First-principles data

Calculations on an As-for-S substitution (As_S) (site 2 of 3) in a sheet of HfPt₂S₃Se₃ (1 in 9) with DFT-HSE06 yield a calculated widest band gap in the vicinity of the Fermi level of 1.624 eV and a calculated gap between the highest occupied and lowest unoccupied levels of 0.000 eV. Calculations on Rb₂KAg₃Sb₂ [R3̄m, no. 166] with r2SCANh yield a calculated widest band gap in the vicinity of the Fermi level of 1.958 eV and a calculated gap between the highest occupied and lowest unoccupied levels of 1.958 eV. Calculations on Rb2PdF2Cl2 [Cmmm] with HISS (remark: doubtful) yield a calculated widest band gap in the vicinity of the Fermi level of 4.253 eV. With HSE12, we obtain for In₂PbBr₆ [R3, no. 146] a calculated widest band gap in the vicinity of the Fermi level of 3.317 eV and a calculated gap between the highest occupied and lowest unoccupied levels of 3.317 eV. With optB88-vdW, we obtain for a S-for-Cl substitution (S_Cl) (site 3 of 3) in Zn₂Cl₃Br [Pmm2, no. 25] (1 in 12) a calculated widest band gap in the vicinity of the Fermi level of 2.437 eV and a calculated gap between the highest occupied and lowest unoccupied levels of 0.452 eV. With DFT-HSE06, we obtain for an O-for-Cl substitution (O_Cl) (site 1 of 2) in Rb₂VF₂Cl₄ [C2/m, no. 12] (1 in 16) a calculated widest band gap in the vicinity of the Fermi level of 2.889 eV, a calculated gap between the highest occupied and lowest unoccupied levels of 2.889 eV, a total spin magnetic moment of the cell of 3 μ_B and a maximum site-projected spin moment of 0.810 μ_B. Calculations on an O-for-N substitution (O_N) (next to 3 Ga and 3 In) in Sc₃In₂GaN₆ [P3̄m1, no. 164] (1 in 18) with DFT-HSE06 yield a calculated widest band gap in the vicinity of the Fermi level of 1.599 eV and a calculated gap between the highest occupied and lowest unoccupied levels of 0.000 eV. With HSEsol, we obtain for H substituting for F in matlockite-type BaFI [P4/nmm] (1 in 8) a calculated widest band gap in the vicinity of the Fermi level of 4.748 eV and a calculated gap between the highest occupied and lowest unoccupied levels of 4.748 eV. Calculations on Bi substituting for S (next to 5 Gd) in GdS2 [P21/c] (1 in 16) with DFT-HSE06 yield a calculated widest band gap in the vicinity of the Fermi level of 0.597 eV, a calculated gap between the highest occupied and lowest unoccupied levels of 0.597 eV, a total spin magnetic moment of the cell of 55 μ_B and a maximum site-projected spin moment of 6.871 μ_B. With DFT-HSE06, we obtain for Mo substituting for Ga (4-fold site) in α-Ga4GeO8 [C2/m] (25% Mo) a calculated widest band gap in the vicinity of the Fermi level of 2.317 eV and a calculated gap between the highest occupied and lowest unoccupied levels of 0.000 eV. With DD-RSH-CAM, we obtain for Al3P2As [P21] a calculated widest band gap in the vicinity of the Fermi level of 2.683 eV and a calculated gap between the highest occupied and lowest unoccupied levels of 2.683 eV. With DFT (LDA), we obtain for a neutral Cs interstitial (Csᵢ) in Cs₂PtI₆ [Fm3̄m, no. 225] (36-atom cell) a calculated widest band gap in the vicinity of the Fermi level of 0.439 eV and a calculated gap between the highest occupied and lowest unoccupied levels of 0.000 eV. Measurements on undoped Cs2PtI6 (Fm-3m) find a band gap of 1.3 eV (powder, experimental gap). Calculations on a neutral Si-on-Ti antisite (Si_Ti) (site 1 of 3) in Ti₃SiO₈ [Pm, no. 6] (24-atom cell) with GW (G0W0 from PBEsol) yield a calculated widest band gap in the vicinity of the Fermi level of 5.504 eV and a calculated gap between the highest occupied and lowest unoccupied levels of 5.504 eV. With DFT-PBEsol, we obtain for a neutral Sb-site vacancy (V_Sb) (site 1 of 2) in In₂PSb [P1, no. 1] (36-atom cell) a calculated widest band gap in the vicinity of the Fermi level of 0.249 eV. Calculations on a neutral Zn vacancy (site 3 of 3) in Mg3CdZn3O7 [R3m] (42-atom cell) with DSH yield a calculated widest band gap in the vicinity of the Fermi level of 0.786 eV, a total spin magnetic moment of the cell of 2 μ_B and a maximum site-projected spin moment of 0.691 μ_B. With DFT-HSE06, we obtain for ScIn₃GaN₅ [R3m, no. 160] a calculated widest band gap in the vicinity of the Fermi level of 1.430 eV and a calculated gap between the highest occupied and lowest unoccupied levels of 1.430 eV. Calculations on Ga₄SeS₃ [P6̄m2, no. 187] with HSE06+D3(BJ) yield a calculated widest band gap in the vicinity of the Fermi level of 2.192 eV and a calculated gap between the highest occupied and lowest unoccupied levels of 2.192 eV. Calculations on rock-salt InN [Fm-3m] with GW (G0W0 from r2SCAN) yield a calculated widest band gap in the vicinity of the Fermi level of 0.551 eV and a calculated gap between the highest occupied and lowest unoccupied levels of 0.551 eV. In the lab, InN (phase not stated) shows a band gap of 0.7 eV (typical value). With DFT-HSE06, we obtain for a Lu-for-Sr substitution (Lu_Sr) in SrAl₄O₇ [C2/c, no. 15] (1 in 4) a calculated widest band gap in the vicinity of the Fermi level of 5.247 eV and a calculated gap between the highest occupied and lowest unoccupied levels of 0.000 eV. When SrAl4O7 (C2/c) is measured, the optical gap is 5.11 eV (powder, doped with 15% Dy3+, combustion synthesis, UV absorption). Calculations on a neutral N-site vacancy (V_N) (site 4 of 5) in Sc₂GaAl₂N₅ [R3m, no. 160] (40-atom cell) with DFT-HSE06 yield a calculated widest band gap in the vicinity of the Fermi level of 1.434 eV and a calculated gap between the highest occupied and lowest unoccupied levels of 0.000 eV. Calculations on a neutral Tl vacancy (site 1 of 2) in KScTl2I6 [R3] (30-atom cell) with DFT-HSE06 yield a calculated widest band gap in the vicinity of the Fermi level of 2.603 eV, a calculated gap between the highest occupied and lowest unoccupied levels of 0.447 eV, a total spin magnetic moment of the cell of 1 μ_B and a maximum site-projected spin moment of 0.201 μ_B. Calculations on a neutral Ba-on-Tl antisite (Ba_Tl) (site 2 of 2) in BaSrTl₂I₆ [R3, no. 146] (30-atom cell) with DFT-HSE06 yield a calculated widest band gap in the vicinity of the Fermi level of 3.269 eV, a calculated gap between the highest occupied and lowest unoccupied levels of 0.938 eV, a total spin magnetic moment of the cell of 1 μ_B and a maximum site-projected spin moment of 0.364 μ_B. With optB88-vdW, we obtain for Mo₂S₃Te [Pmm2, no. 25] a calculated widest band gap in the vicinity of the Fermi level of 0.432 eV and a calculated gap between the highest occupied and lowest unoccupied levels of 0.432 eV. With DFT-HSE06, we obtain for a neutral Ca-site vacancy (V_Ca) (site 2 of 2) in Ca₂AgBiSe₄ [P2/m, no. 10] (32-atom cell) (remark: doubtful: the moment doesn't fit the electron count, so bands are partly filled on this k-mesh) a calculated widest band gap in the vicinity of the Fermi level of 0.960 eV, a calculated gap between the highest occupied and lowest unoccupied levels of 0.000 eV, a total spin magnetic moment of the cell of 1 μ_B and a maximum site-projected spin moment of 0.105 μ_B. Calculations on a neutral Rb vacancy in CsRbLi4Sb2 [Pmm2] (32-atom cell) with HISS (remark: doubtful: the k-mesh, or the interpolation on it, may be too coarse) yield a calculated widest band gap in the vicinity of the Fermi level of 1.405 eV, a total spin magnetic moment of the cell of 1 μ_B and a maximum site-projected spin moment of 0.080 μ_B. Calculations on a vanadium-for-Ge substitution in AgTlGeF₆ [F4̄3m, no. 216] (1 in 4) with LAK (remark: doubtful) yield a calculated widest band gap in the vicinity of the Fermi level of 1.686 eV. Calculations on GeNO₂ [Pm, no. 6] with GW (G0W0 from r2SCAN) yield a calculated widest band gap in the vicinity of the Fermi level of 6.004 eV and a calculated gap between the highest occupied and lowest unoccupied levels of 6.004 eV. Calculations on a neutral O vacancy (site 11 of 11) in BaTi5O11 [P21/c] (68-atom cell) with DFT-HSE06 yield a calculated widest band gap in the vicinity of the Fermi level of 2.904 eV and a calculated gap between the highest occupied and lowest unoccupied levels of 1.360 eV. With DFT-PBEsol, we obtain for a neutral F interstitial (Fᵢ) in ScAl₂N₃ [Cm, no. 8] (36-atom cell) a calculated widest band gap in the vicinity of the Fermi level of 3.304 eV and a calculated gap between the highest occupied and lowest unoccupied levels of 0.000 eV. Calculations on a neutral Li interstitial (Liᵢ) in InAl₂BN₄ [P4̄2m, no. 111] (64-atom cell) with rev-vdW-DF2 yield a calculated widest band gap in the vicinity of the Fermi level of 2.165 eV and a calculated gap between the highest occupied and lowest unoccupied levels of 0.000 eV. With DFT-HSE06, we obtain for In₇P₄As₃ [R3m, no. 160] a calculated widest band gap in the vicinity of the Fermi level of 0.812 eV and a calculated gap between the highest occupied and lowest unoccupied levels of 0.812 eV. With DFT (LDA), we obtain for a neutral In-on-Mg antisite (In_Mg) in MgIn₂GeO₆ [R3, no. 146] (40-atom cell) a calculated widest band gap in the vicinity of the Fermi level of 1.879 eV and a calculated gap between the highest occupied and lowest unoccupied levels of 0.000 eV.